Calculated properties

Formula  Symmetry  System  Theory  Remark  Result  measured
perovskite phase of BaSnO₃  -  C2/c film in (111) orientation, strained -2% along both in-plane directions, a ≤ b ≤ c in the pseudocubic basis  DFT (LDA)  not checked against measurements; its symmetry isn't settled  a 4.049 Å; lattice parameter b 4.049 Å; cell length c 4.057 Å; V per formula unit 66.44 Å^3; average inter-octahedral bond angle at the shared anions 173.8 °; max(abs(α − 90°), abs(β − 90°), abs(γ − 90°)) 1.4 °  -
cation-codoped polar orthorhombic HfO₂ containing Al (6.25% of cation sites) and Nb (6.25% of cation sites)  -  cell and ions relaxed to zero stress, single Hf₂₈Al₂Nb₂O₆₄ SQS cell  r2SCAN+rVV10  not checked against measurements  lattice constant a 5.235 Å; lattice constant b 4.979 Å; c-axis length 5.021 Å  -
w-Al₀.₆₇Sc₀.₃₃N:Ga with Ga at 8.33% of cation sites  -  (0001) film, in-plane biaxial strain -3%, a single quasi-random Al₂₈Sc₁₆Ga₄N₄₈ configuration  DFT-PBEsol  not checked against measurements  lattice constant a 3.173 Å; c-axis length 5.188 Å  -
C15 NaPt₂  -  -  DFT-r2SCAN  -  a 7.507 Å  a = 7.48 Å (C15 Cu2Mg type)
w-ZnO:Ca with Ca at 8.33% of cation sites  -  (0001) film, in-plane biaxial strain +3%, a single quasi-random Zn₄₄Ca₄O₄₈ configuration  r2SCAN+rVV10  not checked against measurements  lattice constant a 3.369 Å; c-axis length 5.004 Å  -
Pd2PbBi  Cmc21  axes b < a < c  DFT-r2SCAN  -  a 8.770 Å; lattice parameter b 7.268 Å; unit cell dimension c 10.634 Å  -
w-Ga₀.₇₅Sc₀.₂₅N:La with La at 16.7% of cation sites  -  cell and ions relaxed to zero stress, single Ga₂₈Sc₁₂La₈N₄₈ SQS cell  DFT (LDA)  not checked against measurements  lattice constant a 3.379 Å; c-axis length 5.259 Å  -
w-GaN:Fe with Fe at 8.33% of cation sites  -  cell and ions relaxed to zero stress, single Ga₄₄Fe₄N₄₈ SQS cell  DFT-r2SCAN  not checked against measurements  lattice constant a 3.188 Å; c-axis length 5.188 Å  -
polar Pca2₁ phase of HfO₂ with 6.25 cat.% Gd and compensating vacancies on 1.56% of O sites  -  (001) film, in-plane biaxial strain -3%, a single quasi-random Hf₃₀Gd₂O₆₃ configuration  DFT-PBEsol  not checked against measurements  lattice constant a 5.090 Å; lattice constant b 4.885 Å; c-axis length 5.183 Å  -
rutile TiO₂ with 1 Y_Ti and 1 H_i per 8-f.u. cell  -  lowest-energy configuration found, relaxed to zero stress, space group P1, parent rutile axes with a ≤ b  DFT-PBEsol  not checked against measurements  a 4.646 Å; lattice parameter b 4.772 Å; cell length c 3.015 Å; V per formula unit 33.36 Å^3; max(abs(α − 90°), abs(β − 90°), abs(γ − 90°)) 3.4 °  -
wurtzite Al0.67Sc0.33N with Y on 12.5% of the cation sites  -  stress-free, one quasi-random Al26Sc16Y6N48 cell  DFT-HSE06  not checked against measurements  lattice constant a 3.368 Å; c-axis length 5.003 Å  -
anatase-type TiO₂ containing 1 oxygen vacancy and 1 Ti-site Ca for every 16 formula units  -  lowest-energy config. found, stress = 0, SG Pm, ideal anatase axes a ≤ b  DFT (LDA)  not checked against measurements; functionals give different space groups  a 3.744 Å; lattice parameter b 3.747 Å; cell length c 9.724 Å; V per formula unit 34.11 Å^3; max(abs(α − 90°), abs(β − 90°), abs(γ − 90°)) 0.3 °  -
a (001) superlattice of perovskite SrTiO3 and LaAlO3  -  2 and 2 cation planes in turn, stress-free, space group P4bm, pseudocubic axes a ≤ b  DFT (LDA)  not checked against measurements  a 3.787 Å; lattice parameter b 3.787 Å; cell length c 3.835 Å; V per formula unit 55.01 Å^3; average inter-octahedral bond angle at the shared anions 171.0 °  -
LiNi₂Sn intermetallic  Fm3̄m  -  RPBE  the lattice has imaginary phonons at 295 K in one or more functionals  a 6.0716 Å  a = 5.963 Å (diffraction)
polar Pca2₁ phase of ZrO₂ with 9.38 cat.% Mn and compensating vacancies on 4.69% of O sites  -  cell and ions relaxed to zero stress, single Zr₂₉Mn₃O₆₁ SQS cell  r2SCAN+rVV10  not checked against measurements; a more distorted form of the stress-free polar phase is lower  lattice constant a 5.219 Å; lattice constant b 5.086 Å; c-axis length 5.092 Å  -
zinc monoxide (ZnO)  P6₃mc  WZ phase  RPBE  -  a 3.320 Å; unit cell dimension c 5.356 Å  -
cation-codoped polar orthorhombic HfO₂ containing La (6.25% of cation sites) and Mo (3.12% of cation sites)  -  cell and ions relaxed to zero stress, single Hf₂₉La₂MoO₆₄ SQS cell  DFT (LDA)  not checked against measurements  lattice constant a 5.209 Å; lattice constant b 5.020 Å; c-axis length 5.035 Å  -
wurtzite GaN with Gd on 8.33% of the cation sites  -  (0001) film at -1% biaxial strain, one quasi-random Ga44Gd4N48 cell  DFT-PBEsol  not checked against measurements  lattice constant a 3.207 Å; c-axis length 5.262 Å  -
Y-doped layered hexagonal Ga₀.₇₅Sc₀.₂₅N (12.5% of cation sites, layers held flat)  -  cell and ions relaxed to zero stress, single Ga₃₀Sc₁₂Y₆N₄₈ SQS cell  DFT-PBEsol  not checked against measurements  lattice constant a 3.501 Å; c-axis length 4.616 Å  -
rutile TiO₂/SiO₂ (001) superlattice  -  space group C2/m, 5 cation layers alternating with 1, stress-free, rutile prototype axes with b ≥ a  r2SCAN+rVV10  not checked against measurements  a 4.518 Å; lattice parameter b 4.518 Å; cell length c 2.913 Å; V per formula unit 29.73 Å^3; max(abs(α − 90°), abs(β − 90°), abs(γ − 90°)) 0.1 °  -
LiLaSn₂ intermetallic  Cmcm  lattice parameters ordered b > a > c  DFT-r2SCAN  -  a 4.626 Å; lattice parameter b 19.271 Å; unit cell dimension c 4.545 Å  -
wurtzite ZnO with Ca on 25% of the cation sites  -  (0001) film at -3% biaxial strain, one quasi-random Zn36Ca12O48 cell  r2SCAN+rVV10  not checked against measurements  lattice constant a 3.269 Å; c-axis length 5.419 Å  -
4-formula-unit SrTiO₃ perovskite supercell with 1 Ba substituted for Sr  -  (001) film at -3% biaxial strain, space group Cmm2, pseudocubic axes a ≤ b  r2SCAN+rVV10  not checked against measurements; for one orientation of the dopants  a 3.806 Å; lattice parameter b 3.806 Å; cell length c 4.082 Å; V per formula unit 59.14 Å^3; average inter-octahedral bond angle at the shared anions 170.7 °  -
polar orthorhombic (Pca21) Hf0.5Zr0.5O2 with Gd on 3.12% of the cation sites, Ga on 3.12% of the cation sites and compensating vacancies on 1.56% of the O sites  -  stress-free, one quasi-random Hf15Zr15GdGaO63 cell  r2SCAN+rVV10  not checked against measurements  lattice constant a 5.246 Å; lattice constant b 5.050 Å; c-axis length 5.079 Å  -
cubic zinc-blende GaN with 33.3% of the cations substituted by Y  -  cell and ions relaxed to zero stress, single Ga₃₂Y₁₆N₄₈ SQS cell  DFT (LDA)  not checked against measurements  lattice constant a 4.693 Å  -
wurtzite AlN with Mg on 16.7% of the cation sites and Hf on 16.7% of the cation sites  -  (0001) film at -3% biaxial strain, one quasi-random Al32Mg8Hf8N48 cell  DFT-PBEsol  not checked against measurements  lattice constant a 3.146 Å; c-axis length 5.184 Å  -
layered hexagonal (held flat) Al0.83Sc0.17N with compensating vacancies on 4.17% of the cation sites and compensating vacancies on 4.17% of the N sites  -  stress-free, one quasi-random Al38Sc8N46 cell  DFT-PBEsol  -  lattice constant a 3.373 Å; c-axis length 4.219 Å  -
anatase TiO₂:Zr (5 Zr_Ti per 8 f.u.)  -  single quasirandom supercell with P2 symmetry at zero stress, a ≤ b along the ideal anatase axes  DFT (LDA)  not checked against measurements  a 3.881 Å; lattice parameter b 3.881 Å; cell length c 10.225 Å; V per formula unit 38.49 Å^3; max(abs(α − 90°), abs(β − 90°), abs(γ − 90°)) 0.4 °  -
polar Pca2₁ phase of HfO₂ with 6.25 cat.% Ce  -  cell and ions relaxed to zero stress, single Hf₃₀Ce₂O₆₄ SQS cell  r2SCAN+rVV10  -  lattice constant a 5.252 Å; lattice constant b 5.046 Å; c-axis length 5.073 Å  -
w-AlN with 6.25% Zr and 2.08% compensating vacancies on the cation sublattice  -  (0001) film, in-plane biaxial strain +1%, a single quasi-random Al₄₄Zr₃N₄₈ configuration  r2SCAN+rVV10  not checked against measurements  lattice constant a 3.180 Å; c-axis length 4.921 Å  -
rock-salt AlN doped with 4.17 at.% La (cation basis)  -  cell and ions relaxed to zero stress, single Al₄₆La₂N₄₈ SQS cell  DFT-r2SCAN  not checked against measurements  lattice constant a 4.120 Å  -
ferroelectric orthorhombic (Pca2_1) Hf₀.₇₅Zr₀.₂₅O₂ with 4.69% uncompensated oxygen vacancies (per O site)  -  cell and ions relaxed to zero stress, single Hf₂₄Zr₈O₆₁ SQS cell  DFT-PBEsol  not checked against measurements  lattice constant a 5.229 Å; lattice constant b 5.023 Å; c-axis length 5.030 Å  -